Simulation summary

Q: What does Stillinger-Weber (force field) give for Cd2SeTe [P3m1]?
A: The average volume per atom is 30.7 A^3/atom.

Task: estimate the EAM (force field) result for FeCo<sub>2</sub>Ni<sub>4</sub>Au [Pmm2].
Answer: average volume per atom 11.8 A^3/atom

Task: estimate the DFT-LDA result for cubic Li3Bi [Fm-3m].
Answer: average volume per atom 17.6 A^3/atom

Q: What does rev-vdW-DF2 give for TaSnTe<sub>4</sub> [P-6m2]?
A: The average volume per atom is 29.2 A^3/atom.

Q: What does SevenNet-l3i5 (machine-learned potential) give for cubic lead hafnate [Pm-3m]?
A: The average volume per atom is 14.4 A^3/atom.
In the lab, PbHfO3 (Pbam) shows a volume of 14.12 Å³/atom (diffraction).

Task: estimate the DFT (PBEsol) result for pre-perovskite lead titanate.
Answer: average volume per atom 14.5 A^3/atom
In experiments on PbTiO3 (I4/m), the volume is 14.65 Å³/atom (293 K, diffraction).

Q: What does MACE-MPA-0+D3(BJ) (machine-learned potential) give for Sc<sub>5</sub>GaN<sub>6</sub> [P-6m2]?
A: The average volume per atom is 12.8 A^3/atom.

Task: estimate the DFT (PBEsol) result for NiCuIn [P3m1] (at 10 GPa).
Answer: average volume per atom 13.1 A^3/atom

Q: What does DFT (PBEsol) give for AlGaMgO<sub>4</sub> [R3m]?
A: The average volume per atom is 10.3 A^3/atom.

Task: estimate the DFT (PBE) result for CuAuO2 [R-3m] (at 2 GPa).
Answer: average volume per atom 12.1 A^3/atom

Q: What does DFT (PBE) give for Pt<sub>10</sub>AuAlP<sub>2</sub> [Pmmm] (+0.75% biaxial strain in the (001) plane)?
A: The average volume per atom is 15.7 A^3/atom.

Q: What does DFT (r2SCAN) give for ordered In<sub>0.25</sub>Al<sub>0.75</sub>As [Amm2] (-1.5% biaxial strain in the (010) plane)?
A: The average volume per atom is 23.7 A^3/atom.

Task: estimate the PET-OMat-S (machine-learned potential) result for ordered Cs<sub>0.5</sub>Rb<sub>0.5</sub>H [R-3m].
Answer: average volume per atom 30.4 A^3/atom

Task: estimate the MACE-MPA-0 (machine-learned potential) result for cubic perovskite BaMoO<sub>3</sub> [Pm-3m] (+3% biaxial strain in the (110) plane).
Answer: average volume per atom 14.8 A^3/atom

Q: What does DFT (PBEsol) give for scheelite hafnium germanate (+3% biaxial strain in the (001) plane)?
A: The average volume per atom is 10.6 A^3/atom.
Measurements on unstrained HfGeO4 (I41/a) find a volume of 10.34 Å³/atom (diffraction).

Task: estimate the SevenNet-0 (machine-learned potential) result for ScTiN2 [P4/mmm].
Answer: average volume per atom 10.6 A^3/atom